DFT results

According to DFT (PBE), CoMn7 [Pmmm] has a mass per unit volume of 8.145 g cm⁻³, a mean distance to the closest neighbouring atom of 2.496 Å, a lattice parameter a of 2.548 Å, a cell length b of 3.465 Å, a c of 10.24 Å and a mean distance between the manganese site and the 12 closest atoms of 2.523 Å.

According to r2SCAN meta-GGA, ordered Si0.5Ge2.5P4 [Pm] has a mass per unit volume of 3.331 g cm⁻³, a mean distance to the closest neighbouring atom of 2.298 Å, a lattice parameter a of 9.848 Å, a cell length b of 3.750 Å, a c of 9.892 Å and an angle between the a and c axes of the conventional cell of 119.3 deg.

According to DFT (PBEsol), ordered HgS0.5Te0.25Se0.25 [P-4m2] has a mass per unit volume of 7.805 g cm⁻³, a mean distance to the closest neighbouring atom of 2.613 Å, a lattice parameter a of 4.330 Å, a c of 24.35 Å and a mean distance between the mercury site and the 4 closest atoms of 2.649 Å.

According to DFT (PBEsol), MnSb4 [C2/m] has a mass per unit volume of 6.967 g cm⁻³, a mean distance to the closest neighbouring atom of 2.572 Å, a lattice parameter a of 11.86 Å, a cell length b of 4.059 Å, a c of 5.709 Å and an angle between the a and c axes of the conventional cell of 109.9 deg.

At the DFT (PBE) level, ordered BaZr0.5Ti0.5O3 [P4mm] shows a mass per unit volume of 5.947 g cm⁻³, a mean distance to the closest neighbouring atom of 2.153 Å, a lattice parameter a of 5.797 Å, a c of 4.235 Å and a mean distance between the barium site and the 4 closest atoms of 2.875 Å.

Experiment gives ZnTl2I4 (P21) a = 7.661, b = 7.971 Å (diffraction, on the paper's own axes). At the DFT (PBE) level, ZnTl2I4 [P21] shows a mass per unit volume of 5.397 g cm⁻³, a mean distance to the closest neighbouring atom of 2.890 Å, a lattice parameter a of 7.981 Å, a cell length b of 8.315 Å, a c of 9.551 Å and an angle between the a and c axes of the conventional cell of 107.6 deg.

At the DFT (PBE) level, BiTlCs2Br6 [P4/mmm] (P4/mmm atomic arrangement with 67% mixed pairs) shows a mass per unit volume of 4.354 g cm⁻³ and a mean distance to the closest neighbouring atom of 3.181 Å.

At the DFT (PBE) level, ordered Ba0.5Ca0.5O [P4/mmm] shows a mass per unit volume of 4.647 g cm⁻³, a mean distance to the closest neighbouring atom of 2.647 Å, a lattice parameter a of 3.760 Å, a c of 5.293 Å and a mean distance between the calcium site and the 6 closest atoms of 2.655 Å.

According to DFT (PBEsol), PdNiFe2B4 [Pm] has a mass per unit volume of 8.016 g cm⁻³, a mean distance to the closest neighbouring atom of 1.964 Å, a lattice parameter a of 4.005 Å, a cell length b of 3.067 Å, a c of 5.399 Å and an angle between the a and c axes of the conventional cell of 91.40 deg.

According to PBE+D3(BJ), MoTaS3Se [P3m1] has a mass per unit volume of 6.707 g cm⁻³, a mean distance to the closest neighbouring atom of 2.456 Å, a lattice parameter a of 3.257 Å, a c of 12.18 Å and a mean distance between the tantalum site and the 6 closest atoms of 2.510 Å.

According to DFT (PBEsol), Ta3Zr4N7 [C2/m] has a mass per unit volume of 10.66 g cm⁻³, a mean distance to the closest neighbouring atom of 2.209 Å, a lattice parameter a of 13.79 Å, a cell length b of 3.165 Å, a c of 7.731 Å and an angle between the a and c axes of the conventional cell of 111.9 deg.

In experiments on unstrained AgCl (face centered cubic, Fm-3m), the density is 5.56 g/cm³. According to DFT (PBE), B3 AgCl (uniaxial strain ε = +3% along [110]) has a mass per unit volume of 4.288 g cm⁻³, a mean distance to the closest neighbouring atom of 2.618 Å, a minimum first-shell distance around Ag of 2.618 Å, a maximum first-shell Ag–neighbour separation r_max of 2.630 Å and a mean ε_trans of -1.371 %.

According to DFT (PBEsol), NiCdTe2 [R-3m] has a mass per unit volume of 7.955 g cm⁻³, a mean distance to the closest neighbouring atom of 2.719 Å, a lattice parameter a of 3.845 Å, a c of 20.85 Å and a mean distance between the cadmium site and the 6 closest atoms of 3.067 Å.

Measurements on unstrained Ir2CuS4 (cuproiridisite, Fd-3m) find a density of 7.84 g/cm³. According to DFT (PBE), thiospinel Ir2CuS4 ((001)-plane biaxial strain: -1.5%) has a mass per unit volume of 7.939 g cm⁻³, a mean distance to the closest neighbouring atom of 2.330 Å, a minimum first-shell distance around S of 2.314 Å, a maximum first-shell S–neighbour separation r_max of 2.382 Å and an εzz (z normal to the (001) plane) of 1.477 %.

At the DFT (PBEsol) level, WGe2SiO8 [P3] shows a mass per unit volume of 3.321 g cm⁻³, a mean distance to the closest neighbouring atom of 1.714 Å, a lattice parameter a of 5.237 Å, a c of 10.22 Å and a mean distance between the tungsten site and the 4 closest atoms of 1.791 Å.

According to PBE+D3(BJ), ordered AuGaS0.5Se1.5 [P3m1] has a mass per unit volume of 6.912 g cm⁻³, a mean distance to the closest neighbouring atom of 2.492 Å, a lattice parameter a of 4.197 Å, a c of 12.64 Å and a mean distance between the gold site and the 4 closest atoms of 2.450 Å.

When HCrO2 (bracewellite, Pnma) is measured, the density is 4.286 g/cm³ (X-ray density). At the DFT-LDA level, HCrO2 [Cmcm] shows a mass per unit volume of 4.345 g cm⁻³, a mean distance to the closest neighbouring atom of 1.580 Å, a lattice parameter a of 2.954 Å, a cell length b of 11.48 Å, a c of 3.832 Å and a mean distance between the chromium site and the 6 closest atoms of 1.964 Å.

At the DFT (PBEsol) level, CaTa2O6 [P42/mnm] shows a mass per unit volume of 7.320 g cm⁻³, a mean distance to the closest neighbouring atom of 2.018 Å, a lattice parameter a of 4.864 Å, a c of 9.549 Å and a mean distance between the calcium site and the 6 closest atoms of 2.303 Å.

According to DFT (PBEsol), ordered Al0.25In0.25Ga0.5P0.75As0.25 [Ima2] has a mass per unit volume of 4.228 g cm⁻³, a mean distance to the closest neighbouring atom of 2.401 Å, a lattice parameter a of 7.925 Å, a cell length b of 7.914 Å and a c of 11.25 Å.

According to r2SCAN+D3(BJ), Pt3Se2Te4 [C2/m] (C2/m atomic arrangement with 44% mixed pairs) has a mass per unit volume of 9.858 g cm⁻³, a mean distance to the closest neighbouring atom of 2.620 Å, a lattice parameter a of 12.43 Å, a cell length b of 3.950 Å, a c of 8.626 Å and an angle between the a and c axes of the conventional cell of 94.31 deg.

At the DFT (PBEsol) level, GeVCSn [P3m1] shows a mass per unit volume of 5.951 g cm⁻³, a mean distance to the closest neighbouring atom of 2.120 Å, a lattice parameter a of 3.423 Å, a c of 6.992 Å and a d_avg (V site to first-shell neighbours) of 1.908 Å.

According to r2SCAN meta-GGA, In2Sc2YN5 [I4/mmm] has a mass per unit volume of 6.269 g cm⁻³ and a mean distance to the closest neighbouring atom of 2.258 Å.

According to DFT (PBEsol), ordered Na0.5Li0.5CuSe [Immm] has a mass per unit volume of 3.490 g cm⁻³, a mean distance to the closest neighbouring atom of 2.396 Å, a lattice parameter a of 5.480 Å, a cell length b of 10.12 Å, a c of 10.81 Å and a d_avg (Se site to first-shell neighbours) of 2.473 Å.

As measured, AlScO3 (perovskite, Pnma) has a density of 4.28 g/cm³. According to DFT-LDA, AlScO3 [R32] has a mass per unit volume of 4.058 g cm⁻³, a mean distance to the closest neighbouring atom of 1.940 Å, a lattice parameter a of 5.028 Å, a c of 13.45 Å and a mean distance between the scandium site and the 6 closest atoms of 2.088 Å.

In experiments on Mg3P2 (Pn-3m), a = 5.92 Å (diffraction). In experiments on Mg3P2 (cubic, anti-Mn2O3 type, Ia-3), the density is 2.06 g/cm³. According to r2SCAN meta-GGA, Mg3P2 [Pn-3m] has a mass per unit volume of 2.082 g cm⁻³, a mean distance to the closest neighbouring atom of 2.595 Å, a lattice parameter a of 5.992 Å and a mean distance between the magnesium site and the 4 closest atoms of 2.595 Å.

At the DFT (PBEsol) level, PbLi [Pmmn] shows a mass per unit volume of 7.712 g cm⁻³ and a mean distance to the closest neighbouring atom of 3.024 Å.

In the lab, LiInTe2 (tetragonal, I-42d) shows a density of 4.87 g/cm³. According to DFT (PBEsol), LiInTe2 [R3m] has a mass per unit volume of 4.920 g cm⁻³, a mean distance to the closest neighbouring atom of 2.702 Å, a lattice parameter a of 4.507 Å and a mean distance between the indium site and the 4 closest atoms of 2.838 Å.

According to DFT (PBE), TaSiC2 [R3m] has a mass per unit volume of 7.796 g cm⁻³, a mean distance to the closest neighbouring atom of 1.968 Å, a lattice parameter a of 3.210 Å, a c of 16.68 Å and a mean distance between the tantalum site and the 4 closest atoms of 2.086 Å.

At the PBE+D3(BJ) level, BiSbSe3 [P2/m] shows a mass per unit volume of 6.939 g cm⁻³ and a mean distance to the closest neighbouring atom of 2.851 Å.

According to DFT (PBE), Ti3NbSi2Ge2 [Pmmm] has a mass per unit volume of 5.767 g cm⁻³, a mean distance to the closest neighbouring atom of 2.618 Å, a lattice parameter a of 3.650 Å, a cell length b of 4.573 Å, a c of 7.553 Å and a mean distance between the niobium site and the 12 closest atoms of 2.850 Å.

According to DFT (PBEsol), Ni2LuLaO6 [Imm2] (magnetic moments reversed on every other (110) plane) has a mass per unit volume of 8.295 g cm⁻³ and a mean distance to the closest neighbouring atom of 1.988 Å.

At the DFT (PBEsol) level, NbAl [C2/m] shows a mass per unit volume of 5.989 g cm⁻³, a mean distance to the closest neighbouring atom of 2.776 Å, a lattice parameter a of 10.69 Å, a cell length b of 2.794 Å, a c of 5.024 Å and an angle between the a and c axes of the conventional cell of 117.6 deg.